Calculated properties

formula  symmetry  system  functional  remark  result  measured
Na2ReIBr5  -  sheet  GGA-PBEsol  -  net magnetic moment μ 0.33 μ_B/atom  -
(100) orthorhombic zirconium titanate surface  Pmn2_1  3.9 Å thick  vdW-DF-C09  -  theoretical band gap 4.15 eV  bulk ZrTiO4 (alloy, Pbcn): band gap = 3.65 eV (diffuse reflectance at room temperature)
monoclinic Sb4SeTe5  C2/m  -  LDA  -  V/N 30.7 Å^3/atom  -
LiAlO2  P41212  -  WC  -  V/N 10.6 Å^3/atom  volume = 10.52 Å³/atom (diffraction)
(100) tetragonal HfNi2Si2 surface  I4/mmm  7.4 Å thick  WC  doubtful: it includes the strain energy of another functional's geometry  surface energy σ 2.62 J m-2  -
tetragonal TiNiSi2  P4/mmm  -  LDA  -  a-axis lattice constant 3.749 Å; lattice constant c 3.465 Å  -
orthorhombic Cs3Rb3Cl3IBr2  Cmm2  -  HSE  -  theoretical maximum gap around the Fermi energy 5.437 eV; theoretical energy separation between the highest filled and lowest empty states 5.437 eV  -
(010) orthorhombic Hg2Zn3S4Se surface  Imm2  5.9 Å thick  HSE  -  theoretical Eg^dir 2.026 eV  -
(010) orthorhombic HfTa3 surface  Cmmm  4.7 Å thick  GGA-PBEsol  -  surface energy σ 2.33 J m-2  -
WMo  C2/m  (100) surface, 8.9 Å film  GGA-PBEsol  -  surface energy σ 3.34 J m-2  -
rhombohedral GaAlP2  R3m  nitrogen-on-phosphorus substitution (N_P) (next to 3 Al and 1 P), sublattice concentration 1/14  r²SCAN  -  a-axis lattice constant 3.793 Å; lattice constant c 19.06 Å; average of the 4 shortest interatomic distances from the doping site 1.961 Å; lattice volume change on a per-atom basis -4.494 %  -
(001) pyrite palladium diselenide surface  -  12.5 Å thick  GGA-PBEsol  -  average DOS within approximately ±0.2 eV of the Fermi level 0.463 states/eV per atom  -
(001) B1 barium monoselenide surface  -  6.7 Å thick  r²SCAN  -  ionization potential 4.39 eV  BaSe (cubic, Fm-3m): ionisation energy = 4.7 eV (298 K, photoelectric threshold)
tetragonal WGeSi  I4mm  -  AM05  doubtful: it includes the strain energy of another functional's geometry  enthalpy of formation -0.22 eV atom⁻¹  -
Pb  Fm-3m  -  LAK  -  V/N 34.9 Å^3/atom  volume = 30.33 Å³/atom (diffraction)
Ge3C  P-4m2  -  GGA-PBE  doubtful  average DOS within approximately ±0.2 eV of the Fermi level 0.066 states/eV per atom  -